Calculated properties

ZnCoFe₄O₈ [No. 216] was studied in r2SCAN+U, where its theoretical band-gap energy equals 1.14 eV. Measurements on ZnCoFe4O8 (alloy, Fd-3m) find a band gap of 1.31 eV (diffuse reflectance). Mn5Co2Al [P4/nmm] was studied in DFT-r2SCAN, where its theoretical band-gap energy equals 0.00 eV. Ga₂TeF₄ [No. 14] was studied in DFT-r2SCAN, where its theoretical band-gap energy equals 2.00 eV. Within DFT-HSE06, ilmenite-type CaPbO₃ [No. 148] is found to have a theoretical band-gap energy of 2.81 eV. ZrTiCr₂As₂ [No. 26] was studied in DFT-r2SCAN, where its theoretical band-gap energy equals 0.00 eV. Within r2SCAN+rVV10, Ag3Sb [Pm-3m] is found to have a theoretical band-gap energy of 0.00 eV. In experiments on Ag3Sb (phase not stated), the band gap is 0 eV (metallic, no gap). Sr2CrRuO6 [Cmc21] was studied in DFT-r2SCAN, where its theoretical band-gap energy equals 0.78 eV. Within r2SCAN+rVV10, MgRu₂Te₅ [No. 31] is found to have a theoretical band-gap energy of 0.22 eV. SbCN₂S₂F₆ [No. 2] was studied in r2SCAN+rVV10, where its theoretical band-gap energy equals 2.61 eV. Within DFT-HSE06, MnMoO4 [Pnma] is found to have a theoretical band-gap energy of 3.94 eV. Within r2SCAN+U+rVV10, ZrV₂O₆ [No. 14] is found to have a theoretical band-gap energy of 1.04 eV. Within DFT-r2SCAN, BaSr₂MnPHF₄ [No. 160] is found to have a theoretical band-gap energy of 1.76 eV. Within r2SCAN+U, W₂O₅ [No. 8] is found to have a theoretical band-gap energy of 1.12 eV. Sr₂AuCdSnBi [No. 156] was studied in r2SCAN+rVV10, where its theoretical band-gap energy equals 0.00 eV. Within DFT-r2SCAN, GeMoO₄ [No. 9] is found to have a theoretical band-gap energy of 0.46 eV. Within DFT-HSE06, NaTmGe [Pnma] (remark: 4f levels left out) is found to have a theoretical band-gap energy of 1.19 eV. Within DFT-HSE06, Na2CoO3 [Cmc21] is found to have a theoretical band-gap energy of 2.97 eV. Cu₂CdSiTeSe₃ [No. 8] was studied in DFT-HSE06, where its theoretical band-gap energy equals 1.38 eV. Fe₅Pd [No. 164] was studied in DFT-r2SCAN, where its theoretical band-gap energy equals 0.00 eV. Within DFT-HSE06, HfTiSiO6 [P21212] is found to have a theoretical band-gap energy of 3.93 eV. Ca₂AsI [No. 227] was studied in DFT-HSE06, where its theoretical band-gap energy equals 2.18 eV. AuAlSi₂ [No. 166] was studied in DFT-r2SCAN, where its theoretical band-gap energy equals 0.00 eV. BaIn₂RuO₆ [No. 62] was studied in DFT-r2SCAN, where its theoretical band-gap energy equals 0.39 eV. Within DFT-HSE06, cubic CaTiO₃ [No. 221] is found to have a theoretical band-gap energy of 3.41 eV. In experiments on CaTiO3 (orthorhombic, Pnma), the band gap is 3.6 eV.